formula  symmetry  case  method  atomic volume [Å³/atom]  experiment
YNi2Ge2  P4/nmm  -  DFT-HSE06  15.7  -
Y6As2SbBi3  C2/m  at 2 GPa  DFT-r2SCAN  28.1  -
Ca4ZnSn2  R-3m  -  DFT-r2SCAN  30.7  -
CrSi  P213  -  DFT-r2SCAN  11.8  volume 12.33 Å³/atom (diffraction)
ordered PtSe0.5S0.5  P4/mmm  -  AM05  16.8  -
Ti2ZnN  R-3m  -  PET-MAD-S 1.6 (machine-learned potential)  12.9  -
Cu2ZnSiS2Te2  C2  -  DFT-r2SCAN  21.9  -
Sr2Au3AlGe4  P-4m2  +0.8% uniaxial strain along [001]  SevenNet-0 (machine-learned potential)  22.0  -
NaCrSe2  P-3m1  -  DFT (LDA)  19.6  NaCrSe2 (R-3m): volume 20.34 Å³/atom (4 K, diffraction)
LaYFe2CSi2  Cm  +2.4% uniaxial strain along [010]  SevenNet-0 (machine-learned potential)  16.6  -
Ru3Ni  Imm2  -  DFT-r2SCAN  12.9  -
NbVPt2  P4/mmm  -  DFT-PBEsol  14.8  -
La2RuAlO6  R-3  -  MACE-MPA-0 (machine-learned potential)  12.0  -
Cs2SeI6  Fm-3m  -  optB88-vdW  43.4  -
ordered GaTe0.25Se0.75  Pm  -  SevenNet-0+D3(BJ) (machine-learned potential)  25.9  -
Ga6Al2P5Sb3  R3m  -0.8% biaxial strain in the (11-20) plane  PET-OMAD-S (machine-learned potential)  22.9  -
V3Zn2  I4/mmm  -  DFT-r2SCAN  13.4  -
PtAgCuAl  Pmmm  -1.6% biaxial strain in the (001) plane  DFT-r2SCAN  14.2  -
Fe3Zn  Immm  -  DFT-r2SCAN  12.2  -
TaMo2W3Al2  C2  -  optB88-vdW  15.9  -
LiTlBr2Cl2  Cm  -  PET-OMat-S+D3(BJ) (machine-learned potential)  26.0  -
MgZrPd2  P63/mmc  -  DFT-PBEsol  17.5  -
Zr3W3Ir2  Pmm2  -  DFT-HSE06  17.2  -
Ag2Tl  Cmcm  -  DFT-HSE06  20.7  -